Within DFT-r2SCAN, B$_{3}$N$_{2}$P(11$\bar{2}$0) surface [P3m1] (6.9 Å thick) is found to have a VBM depth below vacuum of 4.98 eV.
B$_{2}$AlP$_{2}$As(11$\bar{2}$0) surface [P3m1] (3.5 Å thick) was studied in DFT-PBE, where its VBM depth below vacuum equals 5.55 eV.
An isolated sheet of Bi$_{2}$S$_{3}$ [R$\bar{3}$m] (layer number N = 1) was studied in r²SCAN+D3(BJ), where its VBM depth below vacuum equals 6.63 eV.
An isolated sheet of Sb$_{2}$Se$_{3}$ [Pnma] (2 monolayers) was studied in PBE+D3(BJ), where its VBM depth below vacuum equals 4.96 eV. As measured, Sb2Se3 (orthorhombic, Pbnm setting, Pnma) has an ionisation energy of 5.13 eV ((100) face, XPS valence band edge and secondary electron cut-off).
InAl$_{2}$Sb$_{3}$(11$\bar{2}$0) surface [P3m1] (4.4 Å thick) was studied in PW91, where its VBM depth below vacuum equals 4.89 eV.
Within rVV10, alpha-Sn(110) surface [Fd$\bar{3}$m] (H-passivated thin film, t = 9.4 Å) is found to have a VBM depth below vacuum of 4.70 eV.
Within DFT-PBE, MgSiO$_{3}$(100) surface [C2/m] (5.2 Å thick) is found to have a VBM depth below vacuum of 6.33 eV.
Within DFT-r2SCAN, the (11-20) surface of PbSnSeTe [R3m] (4.4 Å film) is found to have a VBM depth below vacuum of 4.79 eV.
In$_{5}$As$_{4}$Sb(11$\bar{2}$0) surface [R3m] (6.6 Å thick) was studied in DFT (LDA), where its VBM depth below vacuum equals 4.96 eV.
GeSi$_{2}$N$_{4}$(010) surface [P2$_{1}$/m] (7.4 Å thick) was studied in DFT-PBE, where its VBM depth below vacuum equals 5.82 eV.
YTaO$_{4}$(010) surface [P2$_{1}$/c] (7.4 Å thick) was studied in DFT-PBE, where its VBM depth below vacuum equals 7.35 eV.
Within RPBE, KMgAs(100) surface [P4/nmm] (9.2 Å thick) is found to have a VBM depth below vacuum of 3.11 eV.
Within RPBE, a (001) slab of low cristobalite (SiO$_{2}$) (8.9 Å thick) is found to have a VBM depth below vacuum of 8.06 eV. Measurements on SiO2 (amorphous) find an ionisation energy of 9.4 eV.
Within DFT-PBE, an isolated sheet of Ge$_{2}$TeSe is found to have a VBM depth below vacuum of 4.35 eV.
An isolated sheet of GeBiAsSe$_{4}$ was studied in DFT-HSE06 (remark: doubtful), where its VBM depth below vacuum equals 5.09 eV.
Within DFT-PBE, a (10$\bar{1}$1) slab of hexagonal diamond (C) (H-passivated thin film, t = 8.7 Å) is found to have a VBM depth below vacuum of 3.28 eV.
Within DFT-PBE, the (001) surface of TiO2 [Pnma] (18.1 Å film) is found to have a VBM depth below vacuum of 6.58 eV. In the lab, TiO2 (P42/mnm) shows an ionisation energy of 7.36 eV (single crystal, (001) face, photoelectron spectroscopy).
Within HSE06@PBE, a (110) slab of argutite (GeO$_{2}$) (12.5 Å thick) is found to have a VBM depth below vacuum of 9.27 eV.
Within DFT-PBEsol, Li$_{2}$NbBiO$_{6}$(11$\bar{2}$0) surface [R$\bar{3}$] (5.2 Å thick) is found to have a VBM depth below vacuum of 6.76 eV.
An isolated sheet of MoSSe [P6$_{3}$mc] (layer number N = 1) was studied in HSE06@PBE (remark: doubtful), where its VBM depth below vacuum equals 5.42 eV.
An isolated sheet of Sn$_{4}$SSe$_{2}$Te [Pm] (layer number N = 1) was studied in rev-vdW-DF2, where its VBM depth below vacuum equals 4.29 eV.
Within WC, Li₃AgPCl(112̄0) surface [R3m, No. 160] (slab thickness = 3.5 Å) is found to have a VBM depth below vacuum of 3.34 eV.
A sheet of SnPtS4 was studied in HSE06@PBE, where its VBM depth below vacuum equals 6.63 eV.
Within DFT-r2SCAN, a sheet of α-GeSe [Pnma] (1 layer) is found to have a VBM depth below vacuum of 4.58 eV. Experimentally, GeSe (orthorhombic layered, Pnma) has an ionisation energy of 5.48 eV (XPS).
Within SCAN, zinc blende CdS(110) surface (8.2 Å thick) is found to have a VBM depth below vacuum of 6.29 eV. When CdS (phase not stated) is measured, the ionisation energy is 6.7 eV (single crystal, (110) face, 1x1 surface).
The (010) surface of GeSiN2O [Cm] (4.5 Å film) was studied in DFT-PBE, where its VBM depth below vacuum equals 6.29 eV.
Within HSEsol, the (11-20) surface of AlB2P3 [P3m1] (3.4 Å film) is found to have a VBM depth below vacuum of 6.17 eV.
Within DFT-r2SCAN, the (010) surface of PbSnS2 [Amm2] (8.1 Å film) is found to have a VBM depth below vacuum of 5.40 eV.
Within DFT-r2SCAN, the (11-20) surface of CsCd4P3 [R-3m] (6.5 Å film) is found to have a VBM depth below vacuum of 4.21 eV.
Within DFT-PBEsol, hexagonal Gd$_{2}$O$_{3}$(0001) surface [P$\bar{3}$m1] (11.7 Å thick) is found to have a VBM depth below vacuum of 5.85 eV.
GaAlP$_{2}$(11$\bar{2}$0) surface [P3m1] (5.8 Å thick) was studied in DFT (LDA), where its VBM depth below vacuum equals 5.72 eV.
BaLaGaO$_{4}$(100) surface [I4mm] (7.9 Å thick) was studied in optB88-vdW, where its VBM depth below vacuum equals 4.44 eV.